Task: estimate the HSE12s result for a (11-20) film of Sc4Pt2CuZn (about 9 Å thick ({110} on the underlying cubic axes), with Ni for the outermost Cu).
Answer: work function 3.65 eV

Q: What does r2SCAN+SOC give for Cs2ZrCl4Br2 (C2/m, #12)?
A: The computed VBM–CBM gap is 3.60 eV.

Task: estimate the r2SCAN meta-GGA result for a (001)-oriented Nb5GaSn2 surface (C2/c, #15) (11.5 Å slab).
Answer: computed VBM–CBM gap 0.00 eV
Experiment gives bulk Nb5GaSn2 (I4/mcm) a band gap of 0 eV (a metal, no gap).

Task: estimate the r2SCAN meta-GGA result for the (11-20) surface of ZnSiO3 (R3m) (7.8 Å film).
Answer: ionization potential 7.32 eV

Task: estimate the BEEF-vdW result for a platinum-for-cobalt substitution in A15 V3Co (substitution level 1/8).
Answer: density of states N(E) averaged over approximately E_F ± 0.4 eV 1.167 states/eV per atom

Q: What does HISS give for VAu7Cu8 (C2/m, #12) (two widely spaced dopants)?
A: The density of states N(E) averaged over approximately E_F ± 0.4 eV is 0.239 states/eV per atom, the degree of spin polarisation around E_F is -4.02 %, the total magnetic moment per cell is 5.381 Bohr magnetons and the maximum spin magnetic moment on a single atom is 2.493 Bohr magnetons.

Task: estimate the mBEEF result for Au3In4Sb2 (Immm) (remark: doubtful).
Answer: density of states N(E) averaged over approximately E_F ± 0.2 eV 0.270 states/eV per atom

Task: estimate the HSE06 hybrid DFT result for a (010)-oriented Cd3Zn2S3Te2 surface (Cm, #8) (6.3 Å slab).
Answer: ionization potential 6.15 eV

Task: estimate the HSE06 hybrid DFT result for a neutral vacancy on the iridium sublattice in ZrIrRhIn (I-4m2, #119) (supercell size: 32 atoms, reference: pure elements) (remark: doubtful: it includes the strain energy of another functional's geometry).
Answer: formation energy 2.27 eV

Task: estimate the HISS result for a (100)-oriented trirutile nickel antimonate surface (7.0 Å slab) (remark: doubtful: it includes the strain energy of another functional's geometry).
Answer: specific surface energy 1.54 J m-2

Q: What does TASK give for a (010)-oriented HgSbTeI surface (Cm, #8) (8.5 Å slab)?
A: The electron affinity (EA) is 3.59 eV.

Task: estimate the r2SCAN meta-GGA result for Zr5Ti3Cd4Au4 (Pm, #6).
Answer: formation energy -0.29 eV atom⁻¹

Q: What does HSE12s give for a (11-20)-oriented Hf2ZrSiC4 surface (P3m1, #156) (5.2 Å slab) (remark: doubtful: it includes the strain energy of another functional's geometry)?
A: The specific surface energy is 1.91 J m-2.

Q: What does r2SCAN meta-GGA give for a (010)-oriented Cd5ZnO6 surface (C2/m, #12) (4.9 Å slab)?
A: The specific surface energy is 1.46 J m-2.

Task: estimate the SOGGA result for a neutral hafnium-on-zirconium antisite defect in Hf4ZrC4N (R3m, #160) (40-atom host supercell).
Answer: density of states N(E) averaged over approximately E_F ± 0.4 eV 0.156 states/eV per atom

Q: What does vdW-DF-cx give for a (001)-oriented Al2VO5 surface (Cmcm, #63) (14.3 Å slab)?
A: The density of states N(E) averaged over approximately E_F ± 0.2 eV is 0.199 states/eV per atom, the degree of spin polarisation around E_F is 100 % and the maximum spin magnetic moment on a single atom is 1.057 Bohr magnetons.